Calculated properties

When rhombohedral NaLiTa₂O₆ [No. 146] is calculated with PBE (remark: doubtful), the hole mass (harmonic mean over directions) is 2.523 m_e. When monoclinic LaGdCu₂O₄ [No. 12] is calculated with PBE, the hole mass (harmonic mean over directions) is 1.773 m_e and the largest spin moment on one atom is 6.754 μB. We ran PBE on tetragonal BaSrZr₂O₆ [No. 123] (remark: doubtful) and found that its hole mass (harmonic mean over directions) is 1.234 m_e. We ran r2SCAN+D3(BJ) on TiF2Cl2 [Cmmm] (+1% biaxial strain in the (010) plane) (remark: doubtful) and found that its hole mass (harmonic mean over directions) is 1.536 m_e. We ran PBE on Ta2O5 [Cmmm] (+1.5% shear strain between [010] and [100]) (remark: doubtful) and found that its hole mass (harmonic mean over directions) is 2.006 m_e. We ran r²SCAN on δ-GaSe and found that its hole mass (harmonic mean over directions) is 0.309 m_e. Experiment gives GaSe (P63mc) a hole mass of 1.17 m_e (film, 3 layers, in the basal plane, room-temperature ARPES). When ScGaN2 [R-3m] (-0.75% uniaxial strain along [0001]) is calculated with PBE, the hole mass (harmonic mean over directions) is 0.640 m_e, the energy relative to the unstrained cell is 0.746 meV/atom and the uniaxial stress, positive in tension is -2.803 GPa. We ran revPBE+D3(BJ) on wurtzite AlN [P63mc] (-1% biaxial strain in the (10-10) plane) and found that its hole mass (harmonic mean over directions) is 0.686 m_e, its energy relative to the unstrained cell is 2.596 meV/atom and its mean in-plane stress, positive in tension is -4.121 GPa. When alpha-Ga2O3 [R-3c] (-2% uniaxial strain along [0001]) is calculated with LDA, the hole mass (harmonic mean over directions) is 1.436 m_e, the energy relative to the unstrained cell is 3.492 meV/atom and the uniaxial stress, positive in tension is -5.843 GPa. We ran r2SCAN+rVV10 on trigonal B₅Al₃N₈ [No. 156] and found that its hole mass (harmonic mean over directions) is 0.921 m_e. We ran RPBE on tetragonal CaSrTi₂O₆ [No. 123] (at 6 GPa) (remark: doubtful) and found that its hole mass (harmonic mean over directions) is 1.158 m_e. We ran r²SCAN on monoclinic GeSi₂N₄ [No. 11] and found that its hole mass (harmonic mean over directions) is 1.127 m_e. When rhombohedral MgCdGaAl₃O₈ [No. 160] is calculated with PBE, the hole mass (harmonic mean over directions) is 1.191 m_e. We ran LDA on rhombohedral InGa₂AlO₆ [No. 146] (remark: doubtful) and found that its hole mass (harmonic mean over directions) is 1.592 m_e. When hexagonal CsMgCl3 [P63/mmc] (-0.75% uniaxial strain along [0001]) is calculated with PBEsol, the hole mass (harmonic mean over directions) is 2.260 m_e. We ran r²SCAN on CaGa2HfO6 [R-3] (at 3 GPa) (remark: doubtful) and found that its hole mass (harmonic mean over directions) is 2.294 m_e. We ran LDA on monoclinic Cd₂MnTe₃ [No. 8] and found that its hole mass (harmonic mean over directions) is 0.283 m_e and its largest spin moment on one atom is 4.556 μB. We ran rVV10 on rhombohedral GeBiSbTe₄ [No. 166] (+2% strain along [1-100], no Poisson relaxation) and found that its hole mass (harmonic mean over directions) is 0.096 m_e, its energy relative to the unstrained cell is 3.217 meV/atom and its uniaxial stress, positive in tension is 1.452 GPa. We ran BLYP on a nanosheet of VReS₄ (both in-plane lattice constants changed by +1%) and found that its hole mass (harmonic mean over directions) is 2.273 m_e. When 1T-HfS2 [P-3m1] (-1% uniaxial strain along [1-100]) is calculated with GLLB-SC, the hole mass (harmonic mean over directions) is 0.736 m_e. We ran r2SCAN+rVV10 on trigonal Cd₂BeSeTe₂ [No. 156] and found that its hole mass (harmonic mean over directions) is 0.277 m_e. We ran vdW-DF-cx on Mo2SSe2Te [P21/m] and found that its hole mass (harmonic mean over directions) is 1.151 m_e. When tetragonal Ga₃PAs₂ [No. 119] is calculated with PW91, the hole mass (harmonic mean over directions) is 0.089 m_e. When hexagonal ordered In₀.₂₅Sc₀.₇₅N [No. 187] ([11-20]–[0001] shear strain: +1.5%) is calculated with r2SCAN+D3(BJ), the hole mass (harmonic mean over directions) is 0.340 m_e, the energy relative to the unstrained cell is 1.158 meV/atom and the shear stress is 1.818 GPa. When Mg2Zn3O5 [C2/m] (+4.5% shear strain between [010] and [100]) is calculated with PBE (remark: doubtful), the hole mass (harmonic mean over directions) is 1.034 m_e. When monoclinic ordered MgS₀.₇₅Te₀.₂₅ [No. 6] (+2.25% strain along [010], no Poisson relaxation) is calculated with PBEsol, the hole mass (harmonic mean over directions) is 0.722 m_e, the energy relative to the unstrained cell is 2.939 meV/atom and the uniaxial stress, positive in tension is 1.665 GPa. When trigonal ordered MoS₀.₂₅Se₁.₇₅ [No. 156] is calculated with GFN1-xTB (tight binding) (remark: doubtful), the hole mass (harmonic mean over directions) is 2.418 m_e. When rhombohedral CaSbSe₃ [No. 148] is calculated with PBE+D3(BJ), the hole mass (harmonic mean over directions) is 1.121 m_e. When tetragonal BiOI [No. 129] is calculated with optB88-vdW (remark: doubtful), the hole mass (harmonic mean over directions) is 0.645 m_e. When SbPbAsO6 [P312] is calculated with PBE, the hole mass (harmonic mean over directions) is 0.668 m_e. We ran LDA on rhombohedral B₂NP [No. 160] (remark: doubtful: the gap is so narrow that the bands may be inverted) and found that its hole mass (harmonic mean over directions) is 0.304 m_e. When orthorhombic Pb₂SbNbO₆ [No. 38] (under biaxial strain of +2.4% in the (001) plane) is calculated with PBEsol (remark: doubtful), the hole mass (harmonic mean over directions) is 1.130 m_e.